According to DFT-r2SCAN, Ti4IrIn [C2/m] has an Im ε_inter at ħω = 0.5 eV of 42, an Im ε_inter at ħω = 0.75 eV of 41, an Im ε_inter at ħω = 1 eV of 43, an Im ε_inter at ħω = 1.25 eV of 41, an Im ε_inter at ħω = 1.5 eV of 33 and an Im ε_inter at ħω = 2 eV of 25. At the DFT-r2SCAN level, rhombohedral LaY2Zr [R3m] shows a reflectance at 450 nm of 60 %, a reflectance at 550 nm of 60 %, a reflectance at 633 nm of 62 % and a reflectance at 650 nm of 61 %. At the DFT-r2SCAN level, cubic Rb4SrU3O12 [Im-3m] shows an average Bader charge of Rb of 0.85 e, an average Bader charge of Sr of 1.65 e, an average Bader charge of U of 2.98 e and an average Bader charge of O of -1.17 e. According to DFT-r2SCAN, monoclinic InTaO4 [C2/m] has an average volume per atom of 14 Å³/atom. As measured, InTaO4 (P2/c) has a volume of 11.98 Å³/atom (diffraction). According to DFT-r2SCAN, orthorhombic Ba4La2Cu6O13 [Fmmm] has a minimum Cu–O interatomic distance of 1.81 Å, a minimum La–O interatomic distance of 2.49 Å and a minimum Ba–O interatomic distance of 2.73 Å. According to DFT-r2SCAN, tetragonal V3Rh2Pt [P4/mmm] has a magnetic moment of 0.0 μB per atom. According to DFT-r2SCAN, orthorhombic Mg2Ir3Si [Cmmm] has a calculated bandgap of 0.0 eV. According to DFT-r2SCAN, tetragonal Sc2TiPt9 [P4/mmm] has an Im ε_inter at ħω = 0.5 eV of 19, an Im ε_inter at ħω = 0.75 eV of 22, an Im ε_inter at ħω = 1 eV of 24, an Im ε_inter at ħω = 1.25 eV of 30, an Im ε_inter at ħω = 1.5 eV of 34 and an Im ε_inter at ħω = 2 eV of 34.